Calculated properties

Within r²SCAN+SOC, cubic Ti3SnC4 (space group P-43m, no. 215) is found to have a mean atomic volume of 13.8 A^3/atom.
orthorhombic TiNiSi4 (space group F222, no. 22) (at 5 GPa) was studied in PET-OMat-S (machine-learned potential), where its mean atomic volume equals 12.9 A^3/atom.
Within PET-OMAD-S (machine-learned potential), orthorhombic Ru5Pt3 (space group Pmm2, no. 25) is found to have a mean atomic volume of 13.9 A^3/atom.
trigonal FePtNi (space group P3m1, no. 156) (+1% biaxial strain in the (0001) plane) was studied in PW91, where its mean atomic volume equals 13.4 A^3/atom.
Within SevenNet-0 (machine-learned potential), BaPbSn2O6 (space group I-42m) (+3% biaxial strain in the (001) plane) is found to have a mean atomic volume of 14.9 A^3/atom.
tetragonal PbCdS2 (space group I4/mcm, no. 140) (at 1.5 GPa) was studied in DFT (PBE), where its mean atomic volume equals 22.6 A^3/atom.
trigonal InAlSb2 (space group P3m1, no. 156) was studied in DFT (PBE), where its mean atomic volume equals 33.5 A^3/atom.
orthorhombic Ni2GeSi (space group Pmc2_1, no. 26) (-1% biaxial strain in the (100) plane) was studied in DFT (PBE), where its mean atomic volume equals 12.9 A^3/atom.
Within PBEsol+D3(BJ), cubic KCaF3 (space group Pm-3m, no. 221) is found to have a mean atomic volume of 16.7 A^3/atom.
Within r2SCAN meta-GGA, tetragonal Mn3Al (space group I4/mmm, no. 139) is found to have a mean atomic volume of 13.4 A^3/atom.
Within DFT (PBE), triclinic Ga4PAsSb2 (space group P1, no. 1) is found to have a mean atomic volume of 26.0 A^3/atom.
tetragonal Hg2MoO4 (space group I4/mmm, no. 139) was studied in DFT (PBE), where its mean atomic volume equals 15.3 A^3/atom.
InGaN2 (space group P3m1) (+1% uniaxial strain along [0001]) was studied in GFN1-xTB (tight binding), where its mean atomic volume equals 15.0 A^3/atom.
cubic ScMg3 (space group Pm-3m, no. 221) was studied in DFT (PBEsol), where its mean atomic volume equals 22.5 A^3/atom.
Within DFT (PBEsol), trigonal MgCdZn2O4 (space group P3m1, no. 156) (-0.75% biaxial strain in the (0001) plane) is found to have a mean atomic volume of 12.8 A^3/atom.
Within MACE-MPA-0 (machine-learned potential), tetragonal TaTiRu3Co3 (space group P4mm, no. 99) is found to have a mean atomic volume of 13.3 A^3/atom.
tetragonal LiAlSi (space group P4/nmm, no. 129) was studied in DFT (PBEsol), where its mean atomic volume equals 17.4 A^3/atom. Experimentally, LiAlSi (F-43m) has a volume of 17.38 Å³/atom (diffraction).
scrutinyite-type SnO2 was studied in MACE-MPA-0 (machine-learned potential), where its mean atomic volume equals 12.3 A^3/atom. In the lab, SnO2 (P42/mnm) shows a volume of 11.91 Å³/atom (diffraction).
Within DFT (PBEsol), BiSbSe3 (space group C2) is found to have a mean atomic volume of 26.9 A^3/atom.
orthorhombic TiV2NbO8 (space group Cmmm, no. 65) (+2.4% biaxial strain in the (100) plane) was studied in DFT (PBEsol), where its mean atomic volume equals 10.8 A^3/atom.
Within MACE-MPA-0 (machine-learned potential), rhombohedral Ga3BSb4 (space group R3m, no. 160) is found to have a mean atomic volume of 26.8 A^3/atom.
monoclinic NbSbO5 (space group Cc, no. 9) (-1.6% biaxial strain in the (001) plane) was studied in DFT (PBE), where its mean atomic volume equals 12.0 A^3/atom.
Within DFT (PBEsol), orthorhombic HfTi3O8 (space group C222, no. 21) (-1.5% biaxial strain in the (100) plane) is found to have a mean atomic volume of 11.9 A^3/atom.
Within DFT (PBE), monoclinic ScGa2Al3N6 (space group Cm, no. 8) is found to have a mean atomic volume of 11.6 A^3/atom.
tetragonal K3HI2 (space group P4/mmm, no. 123) was studied in DFT-LDA, where its mean atomic volume equals 38.3 A^3/atom.
Within DFT (PBEsol), orthorhombic MnNF (space group Pmn2_1, no. 31) (+1% uniaxial strain along [001]) is found to have a mean atomic volume of 10.6 A^3/atom.
SiGe (space group P3m1) was studied in GFN1-xTB (tight binding), where its mean atomic volume equals 23.2 A^3/atom.
monoclinic Ti4Pt3PdSi8 (space group Pm, no. 6) was studied in PET-OMat-S (machine-learned potential), where its mean atomic volume equals 15.8 A^3/atom.
Within GFN1-xTB (tight binding), trigonal Nb2S3Se (space group P3m1, no. 156) is found to have a mean atomic volume of 16.5 A^3/atom.
Within SCAN, cubic perovskite PbZrO3 is found to have a mean atomic volume of 14.3 A^3/atom. As measured, PbZrO3 (Pbam) has a volume of 14.27 Å³/atom (100 K, diffraction).
Within CHGNet 0.3.0+D3(BJ) (machine-learned potential), orthorhombic Ga4P3Bi (space group Amm2, no. 38) is found to have a mean atomic volume of 22.1 A^3/atom.
Mo2Se3Te (space group P3m1) was studied in PBE+D3(BJ), where its mean atomic volume equals 20.8 A^3/atom.